First-principles data

## Zn2Cd4Se3Te3 in Cm
DFT-LDA results
calculated direct band gap: 0.254 eV

## SrGe2I6 in No. 12, biaxial ε_∥ = +2%, (001) plane
GW (G₀W₀@r2SCAN) results
calculated direct band gap: 3.508 eV

## ZnSnSCl2 in No. 63, under uniaxial strain of -0.8% in the [001] direction
HSE06 hybrid DFT results
calculated direct band gap: 3.361 eV

## In3AlAs2Sb2 in P-4m2, on the lattice of In3AlP2Sb2
HSE06 hybrid DFT results
calculated direct band gap: 0.871 eV

## Mg2Pb5S5Se2 in No. 8, uniaxial strain ∥ [010]: -3%, transverse dimensions constant
HSE06 hybrid DFT results
calculated direct band gap: 1.192 eV

## wurtzite InAs in P63mc, +1% uniaxial strain along [0001]
r2SCAN meta-GGA results
remark: doubtful: the gap is so narrow that the bands may be crossed or inverted
calculated direct band gap: 0.069 eV
measured: InAs (wurtzite, P63mc): band gap 0.48 eV (nanostructure, 10 K, polarized photocurrent spectroscopy)

## C4H9NO4Se in No. 7, at p = 3 GPa
HSE06+D3 results
calculated direct band gap: 5.096 eV

## ordered Sr2Zn0.5Cd0.5Sn2OS6 in No. 81
HSE06 hybrid DFT results
calculated direct band gap: 3.189 eV
Voigt–Reuss–Hill shear modulus: 19.24 GPa
Hill Young's modulus E_H: 49.88 GPa
elastic tensor component C11: 69.68 GPa
elastic tensor component C12: 31.96 GPa
elastic tensor component C13: 22.12 GPa

## HfS2, 2D sheet
r2SCAN meta-GGA results
calculated direct band gap: 2.444 eV

## cubic CsPbCl3 in No. 221, biaxial ε_∥ = +0.5%, (001) plane
DFT (PBEsol) results
calculated direct band gap: 1.850 eV

## 9R-ZnS in No. 160
HSE06 hybrid DFT results
calculated direct band gap: 3.363 eV
measured: ZnS (F-43m): band gap 3.7 eV (295 K, optical transmission)

## Zn3Ga2Se6 in No. 146
r2SCAN meta-GGA results
calculated direct band gap: 1.706 eV

## C14H8Se2 in No. 14, biaxial ε_∥ = +2%, (100) plane
B3PW91 results
calculated direct band gap: 3.631 eV

## C16H4Br4N4 in No. 2
r2SCAN+D3(BJ)-ATM results
calculated direct band gap: 1.660 eV

## KBe2F5 in No. 5, uniaxial strain ∥ [001]: +1%, transverse dimensions constant
HSE06 hybrid DFT results
calculated direct band gap: 9.456 eV
strain-induced change in total energy: -0.100 meV/atom
tension-positive uniaxial stress: 0.346 GPa

## C18H10Cl2 in No. 2, at p = 2 GPa
HSE06+D3 results
calculated direct band gap: 1.666 eV